First-principles data

ScSi2TaO8 (space group #119) by r2SCANh → computed Eg^dir 5.354 eV
Ti2N (space group P-3m1) by DFT-PBEsol → lowest optical phonon frequency at Γ (imaginary shown as negative) 196.2 cm⁻¹
CrNbSe4, two-dimensional crystal, biaxial strain ε∥ = +2.4% by DFT-PBEsol → computed electronic band gap 0.00 eV
wurtzite aluminum nitride, (10-10) biaxial strain, ε = -0.8% by DFT-PBEsol → mean atomic volume 10.3 Å³ per atom; vs experiment: unstrained AlN (P63mc): volume = 10.43 Å³/atom (diffraction)
1T-titanium diselenide (space group #164), under an applied pressure of 2 GPa by vdW-DF-C09 (remark: without LO-TO splitting) → ω_max(Γ) 320 cm⁻¹
Al4Se3S (space group #156), (0001) biaxial strain, ε = -1.5% by HSE06@PBE → computed electronic band gap 2.05 eV
HfTi3 (space group #44) by DFT-PBEsol → unit-cell parameter a 2.991 Å, lattice parameter b 9.393 Å, unit-cell edge length c 5.129 Å, mass per unit volume 7.424 g/cc, mean NN distance 2.886 Å, shortest bond length from Ti to its first coordination sphere 2.879 Å
Y2Al5BN8 (space group P3m1), at 9 GPa by DFT-PBE → unit-cell parameter a 3.173 Å, unit-cell edge length c 20.60 Å, mass per unit volume 4.029 g/cc, mean NN distance 1.856 Å